Calculated properties

Q: What does r2SCAN meta-GGA give for Sr₃InO [Pm3̄m, no. 221]?
A: The volume per atom is 28.2 Å^3/atom.

Task: estimate the HSE06 hybrid DFT result for HfRh₄Zn₂Si [P4/mmm, no. 123].
Answer: volume per atom 13.9 Å^3/atom

Q: What does HSE06 hybrid DFT give for HfZrCSb [P6̄m2, no. 187]?
A: The volume per atom is 17.5 Å^3/atom.

Task: estimate the PET-MAD-S 1.6 (machine-learned potential) result for Rb2LiIrCl6 [I4/m] (remark: doubtful).
Answer: volume per atom 24.3 Å^3/atom

Q: What does r2SCAN+rVV10 give for Cu₂CdSnS₂Se₂ [C2, no. 5] ((001) biaxial strain, ε = -0.75%)?
A: The volume per atom is 22.3 Å^3/atom.

Task: estimate the PET-OMAD-S (machine-learned potential) result for LiZrPdIn [F4̄3m, no. 216].
Answer: volume per atom 16.9 Å^3/atom

Q: What does DFT-LDA give for GaAlP2 [R-3m] (+2% biaxial strain in the (0001) plane)?
A: The volume per atom is 20.9 Å^3/atom.

Q: What does vdW-DF2 give for CaLaIn₄ [Imm2, no. 44]?
A: The volume per atom is 31.2 Å^3/atom.

Q: What does r2SCAN+D3(BJ) give for BiSbOS₂ [P4/nmm, no. 129] ((001) biaxial strain, ε = -1.5%)?
A: The volume per atom is 20.3 Å^3/atom.

Q: What does optB88-vdW give for AgCu [P6₃/mmc, no. 194]?
A: The volume per atom is 17.0 Å^3/atom.

Q: What does DFT (PBEsol) give for K₂ThSnSe₃S [Pm, no. 6]?
A: The volume per atom is 29.6 Å^3/atom.

In the lab, GeO2 (P42/mnm) shows a volume of 9.20 Å³/atom (diffraction).
Task: estimate the r2SCAN meta-GGA result for GeO2 [I41/amd].
Answer: volume per atom 10.4 Å^3/atom

In experiments on SiS2 (I-42d), the volume is 21.34 Å³/atom (diffraction).
Task: estimate the DFT-LDA result for tetragonal SiS₂ [I4̄2d, no. 122].
Answer: volume per atom 20.7 Å^3/atom

Task: estimate the r2SCAN meta-GGA result for Al4NP2Sb [P-4m2] (-0.8% biaxial strain in the (110) plane).
Answer: volume per atom 18.9 Å^3/atom

Task: estimate the HSE06 hybrid DFT result for HfCoNiSi₃ [R3m, no. 160] (at 4 gigapascals).
Answer: volume per atom 14.0 Å^3/atom

Task: estimate the r2SCAN meta-GGA result for PdAuIn₄ [P4/mmm, no. 123].
Answer: volume per atom 22.6 Å^3/atom